MACE-MPA-0 (machine-learned potential) gives InBAsSb in Pmm2 (remark: doubtful: the cell is unstable against strain in DFT) a Voigt–Reuss–Hill shear modulus of 12.52 GPa and an E_VRH of 34.95 GPa.
DFT-LDA gives AlB7N8 in #44 a theoretical band-gap energy of 2.61 eV.
SevenNet-0 (machine-learned potential) gives titanium vanadium chromium carbide (TiVCr2C2) in #99 an average volume per atom of 10.6 A^3/atom.
r2SCAN meta-GGA predicts that strontium magnesium silicide (SrMgSi) in #129 has a lowest zone-centre optic mode frequency (negative when imaginary) of 99.62 cm^-1.
GGA-PBEsol predicts that 4H-CSi (+1.6% uniaxial strain along [1-100]) has a length of lattice vector a of 3.113 Å, a c lattice constant of 10.06 Å, a mass density of 3.186 g/cm^3, an average nearest-neighbor distance of 1.890 Å, a d_min(Si–first shell) of 1.889 Å and a distance from silicon to the furthest atom in its first coordination sphere of 1.903 Å. As measured, unstrained CSi (4H, P63mc) has a = 3.079, c = 10.073 Å. As measured, unstrained CSi (mixed 4H and 6H, P63mc) has a density of 3.21 g/cm³ (ceramic, sintered with 1.5 wt% C added, about 0.6 wt% O in powder).
GGA-PBE gives Cd2Mg2S3Se in #65 (+1% biaxial strain in the (010) plane) (remark: without LO-TO splitting) a highest-frequency Γ mode without LO–TO splitting of 275 cm^-1.
HSE06@PBE gives CuAu-ordered Ga0.5Al0.5N a theoretical Eg^dir of 4.174 eV.
RPBE predicts that AsGaIn2Sb2 in #156 (at 6 GPa) has a lowest zone-centre optic mode frequency (negative when imaginary) of 27.30 cm^-1.
GGA-PBE gives thulium iron germanide (TmFe5Ge) in #62 a length of lattice vector a of 7.888 Å, a length of lattice vector b of 4.884 Å and a c lattice constant of 9.993 Å.
GGA-PBE gives intermetallic ZrCrMnOs in #119 a theoretical band-gap energy of 0.00 eV.
GGA-PBE gives NaCu7O4 in C2/m an average volume per atom of 14.1 A^3/atom.
DFT-LDA predicts that SSeW in #160 has a theoretical band-gap energy of 0.77 eV. In the lab, SSeW (R3m) shows an optical gap of 1.84 eV (film, 1 layer, photoluminescence band centre).